Simulation summary

formula  symmetry  method  remark  result  experiment
tetragonal TiRh  -  r²SCAN  -  volume per atom 14.7 Å³ per atom  volume = 14.95 Å³/atom (diffraction)
CsKNa2Te2  P4mm, No. 99  HSE06  -  calculated Eg (direct) 2.80 eV; bandgap calculated with spin–orbit coupling (SOC) 2.47 eV; calculated lowest direct bandgap including spin-orbit interaction 2.54 eV  -
Tl2Ba2S3  C2/m  r²SCAN+rVV10  -  formation enthalpy -1.50 eV atom⁻¹  -
ScMgGe  Pnma, No. 62  r²SCAN  -  (ρλ)_max (worst transport axis) 26.5 ×10⁻¹⁶ Ω m²; spin polarisation of the current 9 %  -
KSeF6  R-3m, No. 166  r²SCAN  -  energy separation to the next valence band of the same spin 0.00 eV  -
CuAuSe3S  P21/m  HSE06  -  calculated Eg (direct) 1.20 eV; bandgap calculated with spin–orbit coupling (SOC) 0.62 eV; calculated lowest direct bandgap including spin-orbit interaction 1.22 eV  -
Ca2Pd4AuSb3  P-4m2  r²SCAN  -  interband part of Im ε(ω) at a photon energy of 3 eV 6.6; interband part of Im ε(ω) at a photon energy of 5 eV 6.4  -
MgPdGa4  Cmcm  r²SCAN  -  position of the reflectivity dip 690 nm; minimum reflectance of the dip 70 %  -
Zr6PdZn5  Immm, No. 71  r²SCAN  -  C11 184 GPa; C12 97.9 GPa; C13 67.9 GPa; C22 137 GPa; C23 110 GPa; C33 181 GPa  -
La2Ru2Ge2C  C2/m  r²SCAN  metallic, and in good metals electrons carry most of the heat  ratio of bulk to shear moduli (K/G) 2.08; compressional wave velocity 4.60 km s⁻¹; speed of sound (transverse waves) 2.49 km s⁻¹; average sound speed v_avg 2.78 km s⁻¹; Debye temperature TD 306 K; minimum lattice thermal conductivity κ_min 0.73 W/(m K)  -
PaNF  R-3m  r²SCAN  -  electron effective mass for density of states calculations 20 m_0; effective conduction band density of states (300 K) 2.2e+21 per cm³; energy offset of the next same-spin conduction band 0.05 eV; mh* 6.8 m_0; hole density-of-states effective mass 20 m_0; effective density of states in the valence band at 300 K 2.2e+21 per cm³  -
SbTe3  P4/mmm, No. 123  r²SCAN+rVV10  -  CIE 1976 lightness 98; CIELAB a* 0.00; CIELAB b* 1; CIE 1976 a,b chroma 1  -
Ag4P3Se4  P-1, No. 2  r²SCAN  -  C44 18.4 GPa; C55 14.0 GPa; C66 10.0 GPa; C14 1.5 GPa; C15 -2.8 GPa; C16 0.0 GPa  -
Tl2PuS3  P21/m  r²SCAN+rVV10  -  volume per atom 27.4 Å³ per atom  -
Li2PtAl  F-43m, No. 216  r²SCAN  -  Fermi-level density of states g(EF) in the presence of SOC 0.32 per eV per atom; E_coh with spin-orbit coupling 3.69 eV atom⁻¹  -
LiAgPuCl6  P-31c, No. 163  r²SCAN+rVV10  -  electron effective mass for density of states calculations 13 m_0; effective conduction band density of states (300 K) 1.2e+21 per cm³; energy offset of the next same-spin conduction band 0.00 eV; spin splitting between the conduction band edges 1.11 eV; mh* 5.7 m_0; hole density-of-states effective mass 7.0 m_0  -